NaLi5Sn4 (R3m): calculated and measured properties

### Volume
| source | value | notes |
|---|---|---|
| r2SCAN | 22.27 Å³/atom | calculated |
| expt. | 20.31 Å³/atom | diffraction |